DFT results

| Crystal | Symmetry | System | Functional | Remark | Result | experiment |
|---|---|---|---|---|---|---|
| KBa2BiO5 | Immm | - | PBEsol | doubtful | directionally averaged hole effective mass (harmonic mean) 1.766 m_0 | - |
| Hf2Zr2NbS10 | P3m1 | - | r2SCAN+D3(BJ) | - | lattice parameter a 3.593 angstrom; cell parameter along the c axis 29.24 angstrom; density ρ 4.841 g/cm^3; mean nearest-neighbor separation 2.533 angstrom; shortest bond length from Zr to its first coordination sphere 2.546 angstrom; maximum first-shell bond length around zirconium 2.547 angstrom | - |
| BiTaO4 | I41/amd | - | r2SCAN | - | directionally averaged hole effective mass (harmonic mean) 0.746 m_0; VRH shear modulus G 35.76 GPa; Hill-averaged Young's modulus 98.12 GPa; c11 221.0 GPa; c12 59.25 GPa | - |
| Ir3Ni2 | R-3m | - | PET-OMat-S (machine-learned potential) | - | compression modulus 272 GPa | - |
| Pb5S2Se2Te | C2/m | uniaxial strain ∥ [010]: -1.5% | HSE06 | - | cell volume per atom 29.0 Å^3/atom | - |
| Y3Mg4Al2 | C2/m | - | PET-OMat-S (machine-learned potential) | - | softest optical mode frequency at q = 0 (negative if unstable) 60.69 cm^-1 | - |
| RuFeP4 | P2/m | under biaxial strain of +2% in the (001) plane, other dimensions fixed | r2SCAN | doubtful | directionally averaged hole effective mass (harmonic mean) 0.712 m_0 | - |
| K2TaCl6 | Fm-3m | - | LDA | - | cell volume per atom 23.8 Å^3/atom | volume 27.72 Å³/atom (293 K, diffraction) |
| Sc4Se3Te3 | R-3m | (0001) plane strained biaxially by +0.75% | HSE06+D3 | - | cell volume per atom 27.6 Å^3/atom | - |
| Sc3IrO | R-3c | - | SevenNet-0 (machine-learned potential) | - | softest optical mode frequency at q = 0 (negative if unstable) 12.76 cm^-1 | - |
| C18H8N4O2 | C2/m | - | HSE06+D3 | doubtful | electron effective mass m* 1.38 m_0 | - |
| Y3ScO6 | R-3 | - | HSE06 | - | lattice parameter a 9.421 angstrom; cell parameter along the c axis 10.96 angstrom; density ρ 4.823 g/cm^3; mean nearest-neighbor separation 2.150 angstrom; shortest bond length from Sc to its first coordination sphere 2.103 angstrom; maximum first-shell bond length around scandium 2.141 angstrom | - |
| UCo3 | R-3m | (0001) plane strained biaxially by +3% | PBEsol | - | mean density of states in a window of roughly ±0.4 eV centred on EF 1.744 states/eV per atom; strain-induced change in total energy 29.17 meV/atom; mean in-plane stress σ∥ (positive = tensile) 11.58 GPa | - |
| CrPt5 | Pm | - | r2SCAN | - | magnetic moment per atom 0.00 μB per atom | - |
| La2CuN3 | Immm | - | PBEsol | - | mean density of states in a window of roughly ±0.2 eV centred on EF 0.661 states/eV per atom; largest atomic spin magnetic moment 0.097 Bohr magnetons | - |
| IrMn7 | Fm-3m | -1% uniaxial strain along [001] | PBEsol | doubtful | spin polarization P close to the Fermi level 6.57 % | - |
| SrRhAg2F8 | I-4m2 | at 8 GPa | HSE06 | - | largest atomic spin magnetic moment 1.100 Bohr magnetons | - |
| Nb2Ti3V4 | P-3m1 | (0001) plane strained biaxially by -1% | r2SCAN+SOC | - | cell volume per atom 15.5 Å^3/atom | - |
| W2RuPt2Si4 | P3m1 | - | r2SCAN | - | E_form -0.16 eV/atom | - |
| PtB | Cmcm | - | PET-MAD-S 1.6 (machine-learned potential) | - | cell volume per atom 10.9 Å^3/atom | PtB (P63/mmc): volume 9.91 Å³/atom (diffraction) |
| Sc2CO | R-3m | - | HSE06 | - | computed bandgap energy 1.33 eV | - |
| Ni3Co | P63/mmc | +2.4% biaxial strain in the (0001) plane, other dimensions held | PBEsol | - | mean density of states in a window of roughly ±0.2 eV centred on EF 1.623 states/eV per atom; spin polarization P close to the Fermi level -80.31 %; largest atomic spin magnetic moment 1.775 Bohr magnetons; strain-induced change in total energy 18.80 meV/atom; mean in-plane stress σ∥ (positive = tensile) 11.21 GPa | unstrained Ni3Co (alloy, Fm-3m): ordered moment 1.9 μB (for Co, neutron diffuse scattering) |
| TaCo6Ti5 | Cmmm | - | vdW-DF | - | mean density of states in a window of roughly ±0.4 eV centred on EF 1.174 states/eV per atom; spin polarization P close to the Fermi level 16.44 %; largest atomic spin magnetic moment 0.969 Bohr magnetons | - |
| KInI3 | R-3 | - | SevenNet-l3i5 (machine-learned potential) | - | c44 5.39 GPa; Poisson's ratio from the Hill-averaged bulk and shear moduli 0.314; longitudinal sound velocity vl (polycrystalline) 1.880 km s⁻¹; transverse wave speed cT in a polycrystalline solid 0.979 km s⁻¹; Debye characteristic temperature from elastic data 89.81 K | - |
| MoIr3Mn2 | C2/m | - | MACE-MPA-0 (machine-learned potential) | not the ground state | E_form -0.09 eV/atom | - |
| BiCN2F | Cmcm | - | PBEsol | doubtful | directionally averaged hole effective mass (harmonic mean) 0.673 m_0 | - |
| Y3TiSn2N2 | P3m1 | - | PET-OMat-S (machine-learned potential) | - | cell volume per atom 19.1 Å^3/atom | - |
| LiIrNiGa | F-43m | on the lattice of MgIrNiGa | r2SCAN | - | mean density of states in a window of roughly ±0.2 eV centred on EF 0.370 states/eV per atom; ⟨vF⟩ 6.309 10⁵ m/s; largest atomic spin magnetic moment 0.078 Bohr magnetons | - |
| Mn3NP | Cmcm | spin polarisation off | HSE06 | - | cell volume per atom 9.6 Å^3/atom | - |
| Sb2SO6 | Ccce | - | TASK | - | energy at which optical absorption first reaches 10 per micrometre 4.043 eV; reflectivity at 589 nm 14.14 %; refractive index at 589 nm 2.205; k at 589 nm 0.000; refractive index at 193 nm 2.440; k at 193 nm 1.200 | - |
| RbVS2O8 | C2/m | - | PBEsol | - | cell volume per atom 14.5 Å^3/atom | - |
| AlB3N4 | Amm2 | - | HSE06 | - | computed bandgap energy 6.10 eV | - |